DFT results

Formula	Space group	System	Theory	Average volume per atom [Å³ per atom]	experiment
rutile NiF2	-	-	SevenNet-l3i5 (machine-learned potential)	11	volume = 11.12 Å³/atom (diffraction)
intermetallic La3In	P63/mmc	-2.4% biaxial strain in the (10-10) plane	PET-OMat-S (machine-learned potential)	32	unstrained La3In (Pm-3m): volume = 32.88 Å³/atom (diffraction)
In3P2Sb	P3m1	+2% biaxial strain in the (0001) plane	DFT-LDA	29	-
cobalt telluride CoTe	P63/mmc	-	PET-OMat-S (machine-learned potential)	17	-
WSe3	P4/nmm	-	GGA-PBEsol	33	-
sodium scandium bismuth antimonide Na2ScBiSb	P4/nmm	+2.4% biaxial strain in the (001) plane	PET-OMat-S (machine-learned potential)	33	-
lonsdaleite (C)	P63/mmc	+0.8% biaxial strain in the (0001) plane	RPBE	6	unstrained C (P63/mmc): volume = 5.56 Å³/atom (diffraction)
strontium calcium hafnium oxide SrCaHf2O6	Amm2	-	GGA-PBE	13	-
Mg5ZnO6	C2/m	-	PET-OMAD-S (machine-learned potential)	9	-
Ge2SbAlTe5	P3m1	-1% biaxial strain in the (0001) plane	rev-vdW-DF2	28	-
potassium lithium manganese oxide KLiMn2O4	Pmm2	-	GGA-PBEsol	12	-
W2SSe3	P3m1	-	PBE+D3(BJ)	19	-
Mg3SeTe2	Imm2	-	GGA-PBEsol	31	-
silver lithium niobium oxide AgLiNb2O6	R3	-	GGA-PBEsol	11	-
wurtzite ZnO	P63mc	-	GGA-PBEsol	12	volume = 11.80 Å³/atom (diffraction)
intermetallic Nb2RhCoAl4	R-3m	at 12 GPa	GGA-PBE	14	-
Cs2LiSbI6	Fm-3m	at 3 GPa	r2SCAN meta-GGA	38	-
barium titanium tin oxide Ba2TiSnO6	Fm-3m	at 4 GPa	optB88-vdW	14	-
MoSeTe	P-6m2	-3% biaxial strain in the (0001) plane	DFT-LDA	21	-
intermetallic RuCu4Al10	R-3m	+1.6% biaxial strain in the (0001) plane	GGA-PBEsol	16	-
Cd3S2Se	P31m	-	GGA-PBEsol	26	-
magnesium cadmium antimonide Mg14CdSb	P-6m2	-	GGA-PBEsol	22	-
Sr3CdIrO6	R-3c	-1.6% biaxial strain in the (0001) plane	MACE-MPA-0 (machine-learned potential)	14	-
L10 FePd	-	at 7.5 GPa	GGA-PBE	13	-
tungsten sulfide WS2	P21/c	-2% uniaxial strain along [001]	AM05	16	unstrained WS2 (R3m): volume = 17.74 Å³/atom (diffraction)
potassium molybdenum selenide KMo3Se3	P63/m	-	DFT-LDA	21	-
ZrReS3Te	P3m1	-	PBE+D3(BJ)	21	-
sodium lanthanum titanium selenide NaLaTi2Se6	Amm2	-	rSCAN	25	-
ZnN2O6	Pa-3	-1.5% biaxial strain in the (110) plane	GGA-PBEsol	12	-
Tl2OsCl3Br3	Fmm2	-	GGA-PBEsol	27	-
Ge4SSeTe2	Pm	-1.5% biaxial strain in the (010) plane	GGA-PBEsol	23	-
intermetallic PdCd3	Pm-3m	-1.5% uniaxial strain along [001]	vdW-DF2	21	-